CuIn2LiSe4 (I-4, tetragonal), -1.5% biaxial strain parallel to (001) by DFT-PBEsol => orientationally averaged effective hole mass (harmonic average) 0.194 m_e, ΔE vs. the undeformed cell 1.980 meV per atom, mean in-plane stress (negative in compression) -0.774 GPa
sodium bifluoride (NaHF2) (R-3m, rhombohedral) by SevenNet-l3i5 (machine-learned potential) => heat of formation -2.28 eV per atom; vs expt.: formation enthalpy = -920.5 kJ/mol, or -2.385 eV/atom (298.15 K, evaluated thermochemical table)
Cu3Au-type Pt3Ti, +2.4% biaxial strain parallel to (001) by DFT-r2SCAN => density ρ 17.02 g cm⁻³, mean distance to the closest neighbouring atom 2.774 Å, shortest Ti–neighbor distance in the first coordination shell 2.774 Å, longest Ti bond length in the first coordination shell 2.842 Å, lattice strain perpendicular to the (001) planes -2.558 %
3C-SiC (F-43m) by DFT-HSE06 => calculated direct band gap 5.750 eV; vs expt.: smallest direct gap = 6.0 eV (3C, 298 K)
paraelectric lithium niobate, under 10 GPa pressure by DFT (LDA) => calculated direct band gap 2.678 eV; vs expt.: LiNbO3 (R3c) at ambient pressure: smallest direct gap = 3.9 eV (single crystal, 298 K, direct transition)
CoMnSe2Zr2 (R3m, rhombohedral), -2% biaxial strain parallel to (0001) by DFT-PBE => lattice constant a 4.077 Å, c 20.63 Å, density ρ 7.620 g cm⁻³, mean distance to the closest neighbouring atom 2.502 Å, shortest Zr–neighbor distance in the first coordination shell 2.501 Å, longest Zr bond length in the first coordination shell 2.880 Å
rock-salt BaTe (Fm-3m) by HSE06@PBE => calculated band gap 2.19 eV
Hg2MgS2Se (P3m1, trigonal) by SevenNet-0 (machine-learned potential) (remark: without LO-TO splitting) => highest Γ-point phonon frequency 275 cm-1
Heusler Ni2SnTi by rev-vdW-DF2 => density of states N(E) averaged over approximately E_F ± 0.2 eV 0.662 states/eV per atom, average electron speed at the Fermi level 3.080 10⁵ m/s
Zr6FeTe2 (P-62m) by DFT-PBEsol => lattice constant a 7.726 Å, c 3.552 Å, density ρ 7.762 g cm⁻³, mean distance to the closest neighbouring atom 2.778 Å; vs expt.: a = 7.752, c = 3.626 Å (single crystal, single-crystal diffraction)
half-Heusler FeSbTa by DFT-r2SCAN => average volume per atom 17.3 Å³ per atom
AgTa3W4 (Pm, monoclinic), under 5 GPa pressure by DFT-PBE => lattice constant a 2.743 Å, length of lattice vector b 4.619 Å, c 10.56 Å, density ρ 17.27 g cm⁻³, mean distance to the closest neighbouring atom 2.731 Å, shortest Ta–neighbor distance in the first coordination shell 2.743 Å